DFT results

Nb6SiC2N3 [Amm2], +1.6% uniaxial strain along [001] by r2SCAN → cell volume per atom 12.2 Å^3/atom
orthorhombic CdB$_2$CGe [Pmn2$_1$, no. 31] by rSCAN → mean density of states in a window of roughly ±0.2 eV centred on E$_F$ 0.160 states/eV per atom
cubic ZnTe [F$\bar{4}$3m, no. 216], +2.4% biaxial strain in the (001) plane by LDA → cell volume per atom 27.2 Å^3/atom; vs measured: unstrained ZnTe (F-43m): volume 28.22 Å³/atom (diffraction)
tetragonal Rb$_3$NbSe$_4$ [I$\bar{4}$2m, no. 121], at 1.5 GPa by HSE06@PBE → theoretical E$_{gap}$ 3.10 eV
AuBe5-type ZrNi$_5$ [F$\bar{4}$3m, no. 216], -2.4% biaxial strain in the (111) plane by EAM (force field) → cell volume per atom 11.8 Å^3/atom
face-centered cubic Rh by PBE → elastic constant C$_{44}$ 187.5 GPa, Poisson's ratio (Voigt–Reuss–Hill average) 0.250, longitudinal wave velocity of the polycrystalline aggregate 6.197 km/s, isotropic aggregate V$_S$ 3.578 km/s, θ$_D$ from elastic constants 489.9 K; vs measured: C44 184 GPa (fcc, 300 K), Poisson's ratio 0.27, longitudinal speed of sound 6.194 km/s (298 K), transverse speed of sound 3.64 km/s (polycrystal), Debye temperature 480 K (fcc)
tetragonal Ba$_2$TiNbO$_6$ [P4/mmm, no. 123], -1% biaxial strain in the (001) plane by PBE (remark: doubtful) → minimum first-shell coordination distance d$_{min}$ of Nb 2.018 Å, maximum first-shell Nb–neighbour separation r$_{max}$ 2.047 Å
GePb2O6 [C222] by MACE-MPA-0 (machine-learned potential) → cell volume per atom 23.6 Å^3/atom